Rb2PtC2 (P-3m1): theory against experiment

### Lattice constant a
| source | value | notes |
|---|---|---|
| HSE | 5.435 Å | calculated |
| GGA-PBEsol | 5.35 Å | calculated |
| r²SCAN | 5.404 Å | calculated |
| GGA-PBE | 5.476 Å | calculated |
| lab | 5.369 Å | diffraction |

### Lattice constant c
| source | value | notes |
|---|---|---|
| HSE | 5.22 Å | calculated |
| GGA-PBEsol | 5.189 Å | calculated |
| GGA-PBE | 5.234 Å | calculated |
| r²SCAN | 5.203 Å | calculated |
| lab | 5.224 Å | diffraction |

### Highest zone-center phonon (calculated without LO-TO splitting)
| source | value | notes |
|---|---|---|
| MS2 | 1829 cm⁻¹ | calculated |
| LDA | 1812 cm⁻¹ | calculated |
| CHGNet 0.3.0 (machine-learned potential) | 1700 cm⁻¹ | calculated |
| GGA-PBE | 1777 cm⁻¹ | calculated |
| WC | 1796 cm⁻¹ | calculated |
| AM05 | 1785 cm⁻¹ | calculated |
| r²SCAN | 1840 cm⁻¹ | calculated |
| PET-OMAD-S (machine-learned potential) | 1784 cm⁻¹ | calculated |
| GGA-PBEsol | 1791 cm⁻¹ | calculated |
| lab | 1833 cm⁻¹ | powder, Raman |

### Volume
| source | value | notes |
|---|---|---|
| LAK | 26.78 Å³/atom | calculated |
| GGA-PBE | 27.19 Å³/atom | calculated |
| rSCAN | 26.26 Å³/atom | calculated |
| LDA | 24.36 Å³/atom | calculated |
| TPSS | 27.11 Å³/atom | calculated |
| GGA-PBEsol | 25.71 Å³/atom | calculated |
| PET-OMat-S (machine-learned potential) | 27.12 Å³/atom | calculated |
| r2SCAN+rVV10 | 25.63 Å³/atom | calculated |
| HSE | 26.64 Å³/atom | calculated |
| AM05 | 26.36 Å³/atom | calculated |
| WC | 25.52 Å³/atom | calculated |
| r²SCAN | 26.28 Å³/atom | calculated |
| SevenNet-0 (machine-learned potential) | 26.84 Å³/atom | calculated |
| PET-MAD-S 1.6 (machine-learned potential) | 25.8 Å³/atom | calculated |
| lab | 26.08 Å³/atom | diffraction |